| Compound | Symmetry | System | Method | Remark | Result | lab value |
|---|---|---|---|---|---|---|
| rhombohedral magnesium germanium nitride | R3̄m | - | PBE+D3+SOC | - | calculated band gap 2.17 eV | MgGeN2 (Pna21): band gap 4.28 eV (film, optical transmittance) |
| tetragonal iron distannide | I4/mcm | AFM, alternating (110) planes | WC | - | net moment 0.00 μB/atom | - |
| sulvanite-type copper tantalum sulfide | P4̄3m | - | PBE | - | calculated band gap 1.93 eV | band gap 2.83 eV (powder, optical spectroscopy) |
| C14 Laves phase Fe₂Nb | - | - | PBEsol | doubtful | energy of formation -0.21 eV/atom | formation enthalpy -61.505 kJ/mol (298 K) |